Computed values

Cu₃SbTe₄ (R3m), at 1.5 GPa by GGA-PBE -> volume 28 Å3/atom
VNbS₄ (Cmmm), at 8 GPa by PET-OMat-S (machine-learned potential) -> volume 18 Å3/atom
Zr2SiGeO8 (Cm) by GGA-PBEsol -> volume 13 Å3/atom
CaZrPd2Pb (Cmmm), at 1 GPa by GGA-PBEsol -> volume 20 Å3/atom
Na₂SeO₄ (Fddd), +1.6% uniaxial strain along [001] by PET-OMat-S (machine-learned potential) -> volume 15 Å3/atom; vs lab value: unstrained Na2SeO4 (Fddd): volume 13.94 Å³/atom (diffraction)
ordered Ti₀.₅Zr₀.₅N (P6̄m2) by GGA-PBE -> volume 11 Å3/atom
AlNbO4 (P21/c), at 9 GPa by MACE-MPA-0 (machine-learned potential) -> volume 9 Å3/atom
Zr₂CoCu (Pm) by GGA-PBE -> volume 17 Å3/atom